We ran PET-OMat-S (machine-learned potential) on Ga2AlN3 (P3m1) and found that its elastic constant C$_{44}$ is 97.88 GPa.

We ran PBE+D3(BJ) on AuInSe$_2$ (P3m1) and found that its N(E) within ~0.2 eV of E$_F$ is 0.190 states/eV per atom.

We ran DFT-PBE on HgCdSTe (P-4m2) and found that its E$_f$ is -0.33 eV per atom.

We ran DFT-PBE on Ni4GeSi3 (R3) (+1% biaxial strain in the (0001) plane) and found that its average volume per atom is 12.1 Å^3/atom.

We ran PBE+U on Ba$_5$Cr$_2$BiO$_{10}$ (I4/mmm) and found that its total magnetic moment per atom is 0.28 μB per atom.

Experiment gives unstrained ZrO2 (baddeleyite, P21/c) a size of the birefringence of 0.07 (single crystal, at 589 nm). Experiment gives unstrained ZrO2 (phase not stated) an electronic permittivity of 4.8 (refractive index squared) and a refractive index of 2.05. When anatase-type zirconium(IV) oxide (uniaxially strained by -0.75% along [001]) is calculated with DFT-PBE, the orientationally averaged electronic relative permittivity ε$_r$,∞ is 4.420, the polarization-averaged long-wavelength refractive index is 2.102 and the extraordinary minus ordinary refractive index is -0.048.

We ran DFT-PBEsol on ordered Ga$_{0.5}$Al$_{0.5}$Sb (C2/m) and found that its N(E) within ~0.2 eV of E$_F$ is 0.347 states/eV per atom and its average band velocity magnitude at E$_F$ is 9.655 10⁵ m/s.

When Co2Cu3 (R-3m) (-1.5% biaxial strain in the (0001) plane) is calculated with DFT-PBEsol, the average volume per atom is 10.7 Å^3/atom.

We ran revPBE on TiNiSi$_2$ (P4/mmm) and found that its calculated band gap is 0.00 eV.

When Cs2AgSbBr6 double perovskite (Fm-3m) (-1% biaxial strain in the (001) plane) is calculated with DFT (r2SCAN), the average volume per atom is 35.0 Å^3/atom.

When ordered Ta$_{0.75}$Nb$_{0.25}$C (C2/c) is calculated with MACE-MPA-0 (machine-learned potential), the E$_f$ is -0.62 eV per atom.

When CuZr (Cm) (under biaxial strain of +3% in the (010) plane) is calculated with DFT-PBE, the N(E) within ~0.2 eV of E$_F$ is 1.077 states/eV per atom, the energy relative to the unstrained structure is 14.06 meV/atom and the average in-plane stress (tensile positive) is 3.940 GPa.

When ordered Ga$_2$Se$_{1.5}$Te$_{1.5}$ (Cm) is calculated with DFT (LDA), the E$_f$ is -0.25 eV per atom.

We ran PET-MAD-S 1.6 (machine-learned potential) on zinc-blende gallium monophosphide (+1.5% [110]/[001] shear strain) and found that its min. optical phonon freq. at Γ (imag. as negative) is 347.1 cm⁻¹.

When RbLiH$_2$O$_2$ (Pm) is calculated with DFT-PBEsol, the average volume per atom is 13.7 Å^3/atom.

We ran DFT-PBE on BaSrTi2Se6 (P4/mmm) (remark: doubtful) and found that its N(E) within ~0.2 eV of E$_F$ is 0.336 states/eV per atom.

We ran DFT-PBEsol on LaYAl$_2$O$_6$ (R32) (under biaxial strain of -2.4% in the (0001) plane) (remark: doubtful) and found that its electron effective mass m* is 1.08 mₑ.

We ran DFT-PBEsol on Al$_4$N$_3$F$_3$ (C2) and found that its average volume per atom is 9.7 Å^3/atom.

When perovskite YVO$_3$ (Pnma) (P21/c symmetry prior to optimization) is calculated with DFT (r2SCAN), the total magnetic moment per atom is 0.40 μB per atom.

We ran SevenNet-l3i5 (machine-learned potential) on MoOSe (P213) and found that its min. optical phonon freq. at Γ (imag. as negative) is -363.0 cm⁻¹.

We ran DFT-PBEsol on half-Heusler TbNiSb (remark: without LO-TO splitting) and found that its top zone-centre optical mode is 177 cm⁻¹.

When Ti3Se2O4 (C2) (-3% biaxial strain in the (001) plane) is calculated with DFT-PBE, the distance from Se to its farthest first-shell neighbor is 2.412 Å and the ε$_⊥$ (normal to the (001) plane) is 2.889 %.

Measurements on NiTeO3 (Pnma) find an ordered moment of 1.88 μB (for Ni, along b, 2.5 K, neutron powder diffraction). When NiTeO3 (Pnma) is calculated with DFT (r2SCAN), the largest local spin magnetic moment μ$_{spin}$ is 1.650 μ_B.

When ordered W$_{0.375}$Mo$_{0.625}$N (P-6m2) (under an applied pressure of 5 GPa) is calculated with MACE-MPA-0 (machine-learned potential), the average volume per atom is 9.8 Å^3/atom.

We ran non-SCC DFTB (tight binding) on 4H-SiC (P63mc) (+1% biaxial strain in the (0001) plane) and found that its min. optical phonon freq. at Γ (imag. as negative) is 198.9 cm⁻¹.

When ZnSnO$_2$ (Pm) (under an applied pressure of 16 GPa) is calculated with DFT (r2SCAN), the unit-cell edge length a is 4.527 Å, the unit cell dimension b is 3.110 Å, the c-axis length is 10.67 Å, the ρ is 7.200 g/cc, the mean nearest-neighbour distance is 2.023 Å and the minimum first-shell coordination distance d$_{min}$ of Sn is 2.046 Å.

When β-NbNO is calculated with DFT-PBE, the electron effective mass m* is 0.95 mₑ.

We ran DFT (r2SCAN) on TiNbCu$_4$ (Amm2) (under biaxial strain of +1% in the (001) plane) and found that its calculated band gap is 0.00 eV.

We ran DFT-PBE on PbCdF4 (P4/mmm) and found that its static relative permittivity is 16.1.

When LuGa$_2$AlO$_6$ (R3) is calculated with DFT (r2SCAN), the E$_f$ is -2.77 eV per atom.

When ordered Ge$_{0.5}$Si$_{0.5}$O$_2$ (P321) (-2.4% biaxial strain in (0001), no Poisson relaxation) is calculated with DFT (r2SCAN), the mean nearest-neighbour distance is 1.655 Å, the minimum first-shell coordination distance d$_{min}$ of Ge is 1.711 Å and the distance from Ge to its farthest first-shell neighbor is 1.739 Å.

When niobyl phosphate (P4/nmm) (under biaxial strain of -3% in the (001) plane) is calculated with AM05, the calculated smallest direct gap is 3.711 eV.